DFT results

At the mBEEF level, Sr2PtH4 [I4/mmm, tetragonal] shows a calculated band gap of 1.2 eV. At the LAK level, SrH2PbO2BrCl [Cm] shows a calculated band gap of 4.0 eV. At the HSE12s level, palladium(II) hexafluoropalladate(IV) (PdF3) [R-3c, rhombohedral] (remark: doubtful: it relaxed to a cell whose proportions differ from the given one's by over 8%) shows a calculated band gap of 0.0 eV. According to optPBE-vdW, Sr2RhGaN [P4/mmm, tetragonal] has a calculated band gap of 0.0 eV. According to r²SCANh, Na2AlH5 [P4/mmm, tetragonal] has a calculated band gap of 3.0 eV. At the DFT-PBEsol level, Ca2HgO3 [R-3m, rhombohedral] shows a calculated band gap of 2.3 eV. At the rev-vdW-DF2 level, W3N [P6322] (on the lattice of Ti3N) shows a calculated band gap of 0.0 eV. According to rev-vdW-DF2, Rb2SrIn [P4/mmm, tetragonal] has a calculated band gap of 0.0 eV. At the vdW-DF3-opt2 level, IrSnSe4 [C2/m, monoclinic] (+1.6% biaxial strain in (100), no Poisson relaxation) shows a calculated band gap of 0.0 eV. According to DFT-HSE06, Zn4S3Se [P-4m2] (at 16 GPa) has a calculated band gap of 3.6 eV. At the OFR2 level, SrCa2Zn [P4/mmm, tetragonal] shows a calculated band gap of 0.0 eV. According to DD-RSH-CAM, Mg2CdZnSe4 [Amm2, orthorhombic] has a calculated band gap of 3.2 eV. According to DFT-HSE06, MoPd3 [R-3m, rhombohedral] has a calculated band gap of 0.0 eV. According to PBEsol+D3(BJ), Rb3NaAuICl2 [Pm, monoclinic] has a calculated band gap of 3.0 eV. According to LDA (VWN), β-trilithium antimonide has a calculated band gap of 0.7 eV. When it is measured, the band gap is 1.25 eV (β). At the r²SCAN+rVV10 level, kesterite Cu2ZnGeS4 [I-4] shows a calculated band gap of 1.0 eV. Measurements on it find a band gap of 2.07 eV (300 K, optical transmission). According to GLLB-SC, InAlPAs [R3m, rhombohedral] has a calculated band gap of 2.2 eV. At the revM06 level, ordered AlP0.5Sb0.5 [R3m, rhombohedral] (pressure: 1 GPa) shows a calculated band gap of 2.3 eV. According to HISS+SOC, CaCuZn2Sn [Fmm2] has a calculated band gap of 0.0 eV. At the HSEsol level, InAu2Sb [R-3m, rhombohedral] (+2.4% axial strain along [1-100] at fixed cross-section) shows a calculated band gap of 0.0 eV. According to r²SCAN+SOC, PbSi3CGe3 [Pmm2, orthorhombic] (biaxially strained by +3.6% in the (100) plane) has a calculated band gap of 0.0 eV. According to DFT-HSE06, Pb3Te4 [R-3m, rhombohedral] has a calculated band gap of 0.0 eV. According to TASK, monostrontium ruthenate (SrRuO3) [I4/mcm, tetragonal] (biaxially strained by +1% in the (110) plane) has a calculated band gap of 0.0 eV. As measured, unstrained SrRuO3 (Pnma) has a band gap of 0 eV (a metal, no gap). According to DFT-PBEsol, antiperovskite Sr3SnO [Pm-3m, cubic] (+1.6% axial strain along [001] at fixed cross-section) has a calculated band gap of 0.0 eV.